Formula & Symmetry & System & experimental value & Theory & Atomic volume [Å³ per atom] \\
\hline
zinc aluminum oxide (ZnAl$_{2}$O$_{4}$) & #111 & - & ZnAl2O4 (Fd-3m): volume = 9.46 Å³/atom (diffraction) & PBEsol & 11.7 \\
Ni-Pd-In compound NiPdIn$_{2}$ & #25 & (001) biaxial strain, ε = -1% & - & HSE06 & 16.2 \\
Rh-Co compound Rh$_{5}$Co & #164 & (0001) biaxial strain, ε = -0.5% & - & PBEsol & 13.0 \\
hafnium ruthenium palladium phosphide (Hf$_{2}$RuPdP$_{2}$) & #40 & - & - & r2SCAN & 17.6 \\
AsLiSSe & #8 & (100) biaxial strain, ε = +1% & - & SCAN & 20.8 \\
Ti-Cr-Ga compound Ti$_{2}$CrGa$_{2}$ & #127 & - & - & PET-OMat-S (machine-learned potential) & 15.5 \\
iron aluminum silicide (Fe$_{2}$Al$_{3}$Si) & #227 & - & - & HSE06 & 12.5 \\
hafnium tantalum tungsten nitride (Hf$_{3}$Ta$_{2}$WN$_{6}$) & #156 & ε_[11$\bar{2}$0] = -3%, uniaxial & - & PET-MAD-S 1.6 (machine-learned potential) & 10.7 \\